Simulation summary

| formula | space group | theory | result | experiment |
|---|---|---|---|---|
| CuTiO3 | Cc | r²SCANh | heat of formation -2.28 eV atom⁻¹ | - |
| LiMg2AlF8 | Cmm2 | G0W0 from r²SCAN, before the exciton | computed G0W0 band gap without excitonic effects 12.95 eV | - |
| K₂Si₂O₅ | Cm | r2SCAN | atomic volume 15.1 Å³/atom | K2Si2O5 (Cc): volume = 15.15 Å³/atom (150 K, diffraction) |
| Rb2Ag2Ni(CN)4 | C2/m | HSE06 | computed min. direct gap 0.86 eV | - |
| CsCuF₅ | Cmc2₁ | r2SCAN | computed Eg 0.71 eV | - |
| CsFeSe₂ | C2/c | HSE06 | atomic volume 34.5 Å³/atom | - |
| CuAlSnS₄ | P222 | HSEsol | computed min. direct gap 1.66 eV; mass per unit volume 3.81 g cm⁻³; signed distance to the hull of all other phases (positive above) 65 meV/atom | CuAlSnS4 (spinel, Fd-3m): density = 4.171 g/cm³ (X-ray density) |
| Na3YbF6 | R-3 | r2SCAN | maximum local moment m_max 0.96 μB; magnetisation μ0M 0.08 T; energy of the lowest non-ferromagnetic order relative to the ferromagnetic state 0.0 meV per magnetic atom | - |
| LiN₃ | C2/m | r2SCAN | heat of formation -0.16 eV atom⁻¹ | formation enthalpy = 10.79 kJ/mol (thermochemical measurement) |
| CsNbSe₃ | P6₃mc | HSEsol | atomic volume 30.0 Å³/atom | - |
| NaZnNiF₆ | P1 | r²SCAN+U | maximum local moment m_max 1.02 μB; magnetisation μ0M 0.11 T; energy of the lowest non-ferromagnetic order relative to the ferromagnetic state 8.9 meV per magnetic atom | - |
| La₂PtGe₆ | Cmmm | r2SCAN | atomic volume 22.6 Å³/atom | - |